DFT results

1. In3P2Sb in Imm2: r2SCAN meta-GGA calculated bandgap 0.38 eV
2. rock-salt NaH, +1% biaxial strain in the (001) plane: GW (G₀W₀@PBEsol) calculated bandgap 5.90 eV
3. V2CrInO8 in C2/m, -2% biaxial strain in the (001) plane: DFT (PBEsol) calculated bandgap 0.98 eV
4. Cu7HgS6Te2 in P3m1: DFT (PBEsol) calculated bandgap 0.00 eV
5. GaAl3O6 in R3: PBE0@PBE calculated bandgap 7.39 eV [observed: GaAl3O6 (alloy, R-3c): band gap = 7.88 eV (film, XPS energy-loss onset)]
6. NaCl-type KBr, at 2 GPa: GW (G₀W₀@PBE) calculated bandgap 7.25 eV [observed: KBr (NaCl structure, Fm-3m) at ambient pressure: band gap = 7.5 eV (approximate value)]
7. Cs6OBr4 in R-3c, +1.6% biaxial strain in the (0001) plane, other dimensions held: DFT (PBE) calculated bandgap 1.83 eV
8. SnZnMgO4 in Imma, at 1.5 GPa: DFT-LDA calculated bandgap 1.49 eV
9. Nb4C3Hf in P6_3/mmc, +3% biaxial strain in the (0001) plane: RPBE calculated bandgap 0.00 eV
10. ZnMg5O6 in P31m, at 10 GPa: HSE06@PBE calculated bandgap 4.34 eV
11. Al2ScLaO6 in P4/mmm, at 5 GPa: DFT-LDA calculated bandgap 1.94 eV
12. InGaTe2 in I4/mcm, at 4 GPa, started as I4/mcm: DFT (PBE) calculated bandgap 0.00 eV
13. Sn2CdMgO6 in R3, +2% biaxial strain in the (0001) plane, other dimensions held: HSE06@PBE calculated bandgap 2.82 eV
14. V6O13 in C2/m, -1.5% biaxial strain in the (001) plane: DFT (PBE) calculated bandgap 0.00 eV [observed: unstrained V6O13 (phase not stated): band gap = 0.12 eV (100 K, insulating phase, approximate, angle-integrated photoemission gap, soft X-ray photoemission)]
15. SnZrReSe6 in P3m1: DFT (PBE) calculated bandgap 0.00 eV
16. Ga3PAs2 in Cc: HSE06@PBE calculated bandgap 1.71 eV
17. Na3AsS4 in P-43m: DFT-LDA calculated bandgap 2.58 eV
18. Ni7Pd2Fe2Mn in P4mm, -1% biaxial strain in the (001) plane: DFT (PBEsol) calculated bandgap 0.00 eV
19. SnZrTi2O8 in I-4, -2.4% uniaxial strain along [001]: DFT (PBEsol) calculated bandgap 2.32 eV
20. Pb2ZrGeN4 in Cm, -3% biaxial strain in the (100) plane: DFT-LDA calculated bandgap 1.43 eV
21. cubic SrTiO3 in Pm-3m: RPBE calculated bandgap 1.86 eV [observed: band gap = 3.2 eV (powder, photoelectrochemical photocurrent spectrum)]
22. Zn3MgS3Se in R3m, +1% uniaxial strain along [1-100]: DFT (PBEsol) calculated bandgap 1.54 eV
23. CsCl-type MgLa, +1% biaxial strain in the (110) plane: r2SCAN meta-GGA calculated bandgap 0.00 eV [observed: unstrained MgLa (Pm-3m): band gap = 0 eV (a metal, no gap)]
24. ZrHf3N4 in C2/m, C2/m order with 46% unlike pairs: DFT (PBEsol) calculated bandgap 0.00 eV